We ran vdW-DF-cx on ordered In0.25Ga0.75Te0.5Se0.5 (P3m1) (-2.4% isotropic strain within the (0001) plane) and found that its volume is 28 Å³ per atom. We ran PBEsol on Ni2CoPtB2 (Fmm2) and found that its volume is 9 Å³ per atom. As measured, SiC (R3m) has a volume of 10.35 Å³/atom (diffraction). When SiC (P6_3/mmc) is calculated with r2SCAN+D3(BJ), the volume is 8 Å³ per atom. When GeO2 (P42/mnm) is measured, the volume is 9.21 Å³/atom (diffraction). We ran LDA on ideal β-cristobalite GeO2 (remark: doubtful) and found that its volume is 20 Å³ per atom. When PtTaGe (P4/nmm) (6 GPa) is calculated with PBE, the volume is 17 Å³ per atom. We ran PBE on AlIn2Sb3 (P3m1) and found that its volume is 34 Å³ per atom. When Ti2CN (R-3m) is calculated with PET-OMat-S (machine-learned potential), the volume is 10 Å³ per atom. When C5Si (P3m1) (-0.75% biaxial strain in the (0001) plane) is calculated with PBEsol, the volume is 7 Å³ per atom. As measured, unstrained Al (Fm-3m) has a volume of 16.41 Å³/atom (diffraction). When Al (Fm-3m) (uniaxial [111] strain of -1%) is calculated with PBEsol, the volume is 16 Å³ per atom. We ran SevenNet-l3i5 (machine-learned potential) on GaAl2B2N5 (Cm) (-1% uniaxial strain along [001]) and found that its volume is 9 Å³ per atom. When CdBe3O4 (I-42m) is calculated with PET-OMat-S (machine-learned potential), the volume is 9 Å³ per atom. We ran PBE on NbP (Fm-3m) and found that its volume is 16 Å³ per atom.